- LiZr3In4 (P4/mmm): r²SCAN volume 20.9 Å^3/atom
- KBaGaTe3 (Cmcm): r2SCAN+rVV10 volume 38.1 Å^3/atom
- cubic NpOs₂ (Fd3̄m): r²SCAN volume 18.0 Å^3/atom; vs lab value: volume = 17.78 Å³/atom (diffraction)
- hexagonal Mg₂Ir₁₂Si₇ (P6̄): r²SCAN volume 14.6 Å^3/atom
- Ag4Au8Sb (Pmm2): r²SCAN volume 18.8 Å^3/atom
- Ni4CuAl (P-1): r²SCAN volume 11.0 Å^3/atom
- SrYSi2 (Amm2): r²SCAN volume 24.5 Å^3/atom
- trigonal ordered Rb₀.₅K₁.₅TeO₃ (P321): r²SCAN volume 21.2 Å^3/atom
- orthorhombic NaSr₂AcF₈ (Pmmm): r²SCAN volume 16.5 Å^3/atom
- Cs4ScPu3S8 (R-3m): r2SCAN+rVV10 volume 28.9 Å^3/atom
- Hf3ZrCo8 (R3m): r²SCAN volume 13.7 Å^3/atom
- triclinic C₃₆H₂₀N₁₀O₁₀Pb₂ (P1̄): r2SCAN+rVV10 volume 10.2 Å^3/atom
- monoclinic Rb₂PaI₄Cl₂ (C2/m): r2SCAN+rVV10 volume 39.6 Å^3/atom
- orthorhombic Fr₂CrAs₂ (Ibam): r2SCAN+rVV10 volume 36.7 Å^3/atom
- AlGe (Cm): r²SCAN volume 20.1 Å^3/atom
- monoclinic Ti₄W₂C₃As₃ (C2/c): r²SCAN volume 13.2 Å^3/atom
- monoclinic Cs₂Sb₄O₁₁ (C2/m): r²SCAN volume 16.2 Å^3/atom; vs lab value: volume = 15.99 Å³/atom (diffraction)
- orthorhombic AgCu₂F₈ (I222): r²SCAN volume 13.0 Å^3/atom
- monoclinic Na₂(HF₂)F₂ (P2/m): r²SCAN volume 13.0 Å^3/atom
- monoclinic Y₄Al₅Si₂ (P2/m): r²SCAN volume 21.6 Å^3/atom
- orthorhombic ZrCrAl₄ (Pmma): r²SCAN volume 16.8 Å^3/atom
- monoclinic K₃CeP₂S₈ (P2₁/c): r2SCAN+rVV10 volume 25.7 Å^3/atom; vs lab value: volume = 26.32 Å³/atom (diffraction)
- triclinic FeGe₄P₄ (P1): r²SCAN volume 17.3 Å^3/atom
- Sc6AlSn (P4/mmm): r²SCAN volume 22.5 Å^3/atom
- K6FeCl8 (Immm): r2SCAN+U+rVV10 volume 30.8 Å^3/atom
- tetragonal TiRhPdZn (I4̄m2): r²SCAN volume 14.2 Å^3/atom
- orthorhombic Ag₃OsCl₈ (C222): r2SCAN+rVV10 volume 24.6 Å^3/atom
- orthorhombic Y₃MgRh₂ (Ibam): r²SCAN volume 25.1 Å^3/atom
- cubic indium oxyhydroxide (InO(OH)) (P2₁3): r²SCAN volume 9.5 Å^3/atom; vs lab value: InO(OH) (Pmn21): volume = 9.80 Å³/atom (diffraction)
- Ag5Cu3F12 (P-62m): r²SCAN volume 13.2 Å^3/atom
- tetragonal Sr₂MgPt₄Si₃ (P4̄m2): r²SCAN volume 18.9 Å^3/atom
- tetragonal LiRhP (P4/nmm): r²SCAN volume 15.0 Å^3/atom